{"compound": "cubic perovskite LAO", "method": "PBE+D3", "atomic volume [Å^3/atom]": 10.9, "experiment": "volume 11.11 Å³/atom (diffraction)"}